Computed values

Crystal & Symmetry & Functional & net magnetic moment μ [μ_B/atom] & observed \\
\hline
NaBaSnSbO$_6$ & No. 216 & HSE06 & 0.00 & - \\
RbSr$_6$InNb$_{16}$O$_{32}$ & No. 6 & r2SCAN & 0.00 & - \\
Ti$_2$AgC & No. 11 & r2SCAN & 0.00 & - \\
Mg$_2$TeS & No. 115 & HSE06 & 0.00 & - \\
Ni$_2$Ga$_2$Si & No. 164 & r2SCAN & 0.00 & - \\
ThSb$_3$N & No. 11 & LDA & 0.00 & - \\
Cu2BeSiTeSe3 & Pc & HSEsol & 0.00 & - \\
ilmenite NiTiO3 & R-3 & r²SCAN+U & 0.00 & saturation moment per atom 0.446 μB (in a saturating field, 1.5 K, pulsed-field magnetisation) \\
BiInSe3 & R3m & r²SCAN+rVV10 & 0.00 & - \\
SrWO$_4$ & No. 14 & r²SCAN+rVV10 & 0.00 & - \\
ScIn$_3$O$_6$ & No. 146 & r2SCAN & 0.00 & - \\
Ba$_5$Cr$_2$O$_7$ & No. 71 & r2SCAN & 0.00 & - \\